Calculated properties

## Ni12Pd8Si6W3 [Fm-3m]
PBE results
formation energy per atom: -0.20 eV per atom

## paraelectric LiNbO3 [R-3c]
HSE06@PBE results
theoretical band-gap energy: 4.46 eV
measured: LiNbO3 (R3c): optical gap = 3.79 eV

## CrN3NbZr [I4mm]
r²SCAN results
remark: not the ground state
mean density of states in a window of roughly ±0.2 eV centred on EF: 0.335 states/eV per atom
spin polarization ratio near the Fermi energy: 0.37 %

## HfMoN4W2 [P3m1]
AM05 results
mean density of states in a window of roughly ±0.2 eV centred on EF: 0.352 states/eV per atom

## GeIn2O7Si [Cm], +3% biaxial strain in the (001) plane, other dimensions held
r²SCAN results
E_strain: 20.82 meV/atom
mean biaxial stress (tension positive): 8.943 GPa

## C2SiTa [P3m1]
r²SCAN results
mass density: 7.910 g cm⁻³
average distance from each atom to its closest neighbor: 1.968 Å
lattice parameter a: 3.209 Å
lattice constant c: 10.97 Å
average of the 4 shortest interatomic distances from the Ta site: 2.069 Å

## Al2B6Cu [R-3m]
r²SCAN results
mean density of states in a window of roughly ±0.2 eV centred on EF: 0.145 states/eV per atom

## As2BGa [R3m], on the lattice of GaBP2
PBEsol results
lowest zone-center optical phonon frequency (negative if imaginary): 60.79 cm⁻¹

## BaSrTi2O6 [Fm-3m]
MACE-MPA-0 (machine-learned potential) results
lowest zone-center optical phonon frequency (negative if imaginary): -180.0 cm⁻¹

## Cd3MnO4 [Pm-3m]
PBEsol results
lattice parameter a: 4.644 Å
mass density: 7.564 g cm⁻³
average distance from each atom to its closest neighbor: 2.322 Å
min. Cd–1NN distance: 2.322 Å
longest Cd bond length in the first coordination shell: 2.322 Å

## AgBiCl4 [C2/m]
PBE+D3(BJ) results
formation energy per atom: -0.87 eV per atom

## Al6AsP4Sb [Cm]
PBE results
mass density: 2.942 g cm⁻³
average distance from each atom to its closest neighbor: 2.413 Å
lattice parameter a: 20.79 Å
b-axis lattice constant: 4.003 Å
lattice constant c: 6.938 Å
lattice angle β of the conventional cell: 109.4 °

## LiBaF3 (barium lithium fluoride) [Pm-3m]
HSE06@PBE results
theoretical band-gap energy: 8.79 eV
measured: optical gap = 10.08 eV (single crystal, VUV absorption edge)

## FeSn2 (iron distannide) [I4/mcm], spins alternating (100) planes
WC results
magnetic moment per atom: 0.00 Bohr magnetons per atom

## AgCCd2Cl [Pmm2], P4mm order
r²SCAN results
volume: 18.5 A^3/atom

## AlGaIn2O6 [Cm]
optB88-vdW results
remark: doubtful
orientationally averaged effective hole mass (harmonic average): 2.561 m_0

## BiSbSeTe2, sheet
PBE results
formation energy per atom: -0.24 eV per atom

## O8SiZr3 [Pmmm]
PBEsol results
theoretical band-gap energy: 1.43 eV

## Mo4S5Se3 [Pm], +0.8% biaxial strain in the (001) plane
PBE+D3(BJ) results
remark: doubtful
me*: 0.58 m_0

## CLi4OSe6 [P31m]
PBE+D3 results
theoretical band-gap energy: 0.00 eV

## B2 PdAl [Pm-3m], at 5 GPa
PET-OMAD-S (machine-learned potential) results
volume: 13.7 A^3/atom

## bcc elemental iron [Im-3m]
PBEsol results
volume: 10.8 A^3/atom
measured: volume = 11.70 Å³/atom (8 K, diffraction)

## CuLiMnO2 [Pnma]
PBE+U results
largest local spin magnetic moment μ_spin: 4.220 μ_B

## AlB2N3 [Cmc2_1], at 8 GPa
HSE06@PBE results
theoretical band-gap energy: 5.79 eV